Computed values

Compound & Space group & Case & Functional & Remark & Result & experimental value \\
\hline
tetragonal ZrNbSr2O6 & P4/mmm & under 5 GPa pressure & PBE & - & average DOS within approximately ±0.2 eV of the Fermi level 0.206 states/eV per atom & - \\
tetragonal ordered Hf0.25Zr0.25Ti0.5O2 & P422 & - & r²SCAN & doubtful: it includes the strain energy of another functional's geometry & E_form -3.56 eV/atom & - \\
tetragonal Ni6FeMn & P4/mmm & +1.5% isotropic strain within the (001) plane & SevenNet-0 (machine-learned potential) & - & elastic strain energy 2.645 meV atom⁻¹; mean in-plane normal stress in the tension-positive convention 2.453 GPa & - \\
Au3Ge & Fm-3m & at 15 GPa & rVV10 & - & calculated band-gap energy 0.00 eV & - \\
orthorhombic ordered Ta0.5Nb0.5P & Pmm2 & - & PET-OMAD-S (machine-learned potential) & - & cell volume per atom 15.5 Å³/atom & - \\
InF3 & R-3c & - & HSE06@PBE & - & calculated direct gap E_g,dir 6.058 eV & band gap = 8.2 eV \\
cubic CaVO3 & Pm-3m & at 3 GPa & r²SCAN & doubtful & net magnetization 0.19 μB per atom & - \\
rhombohedral In2O3 & R-3 & - & PBE+D3 & - & cell volume per atom 14.0 Å³/atom & In2O3 (R-3c): volume = 12.61 Å³/atom (diffraction) \\
tetragonal Al2InN3 & I-4m2 & cell parameters taken from GaAl2N3 & PBEsol & without LO-TO splitting & highest Γ-point phonon frequency 802 1/cm & - \\
tetragonal ZnSn4S5 & I4/mmm & under 3 GPa pressure & HSE06 & - & calculated band-gap energy 0.22 eV & - \\
orthorhombic CrZr2Si6 & C222 & -2.4% isotropic strain within the (100) plane & MACE-MPA-0 (machine-learned potential) & - & cell volume per atom 14.5 Å³/atom & - \\
wurtzite ZnSe & - & +1% isotropic strain within the (0001) plane & PBEsol & without LO-TO splitting & highest Γ-point phonon frequency 213 1/cm & unstrained ZnSe (zincblende, F-43m): highest zone-centre phonon = 207 cm⁻¹ (Raman scattering) \\
fluorite-type LuH2 & Fm-3m & -2% biaxial strain in the (001) plane & r²SCAN & without LO-TO splitting & highest Γ-point phonon frequency 1250 1/cm & unstrained LuH2 (Fm-3m): highest zone-centre phonon = 1200 cm⁻¹ (powder, Raman spectroscopy) \\
zinc-blende AlP & - & - & PBE & - & calculated band-gap energy 1.63 eV & band gap = 2.5 eV (0 K) \\
tetragonal TiNbSrBaO6 & P4mm & (001) plane strained biaxially by +2.4%, remaining dimensions unchanged & PBEsol & - & average DOS within approximately ±0.2 eV of the Fermi level 0.215 states/eV per atom; elastic strain energy 18.43 meV atom⁻¹; mean in-plane normal stress in the tension-positive convention 9.389 GPa & - \\
hexagonal B2NP & P-6m2 & under 3 GPa pressure & LDA & - & cell volume per atom 11.7 Å³/atom & - \\
trigonal Al2GaAs3 & P3m1 & (0001) plane strained biaxially by +2.4%, remaining dimensions unchanged & PBEsol & without LO-TO splitting & highest Γ-point phonon frequency 355 1/cm & - \\
NiAs-type SnIr & P63/mmc & - & r²SCAN & - & average DOS within approximately ±0.2 eV of the Fermi level 0.376 states/eV per atom; mean Fermi speed 7.919 10⁵ m/s & - \\
hexagonal Ir3LaSi2 & P6/mmm & - & PBEsol & - & cell volume per atom 16.6 Å³/atom & - \\
rhombohedral Sc2BiTiO6 & R3 & cell parameters taken from TiBiFe2O6 & PBE & - & net magnetization 0.09 μB per atom & - \\
monoclinic ordered AgBr0.5I0.5 & C2/m & [010]–[100] shear strain: +2.4% & GFN1-xTB (tight binding) & doubtful & directional harmonic mean hole mass ⟨1/m_h*⟩⁻¹ 0.489 mₑ & - \\
monoclinic PdCoTe4 & P2/m & -1.6% isotropic strain within the (001) plane & PET-OMat-S (machine-learned potential) & - & cell volume per atom 23.9 Å³/atom & - \\
Sb2Te3 & - & sheet & RPBE & - & ionization energy 4.95 eV & - \\
GaSe & - & freestanding sheet & rSCAN & - & ionization energy 6.13 eV & - \\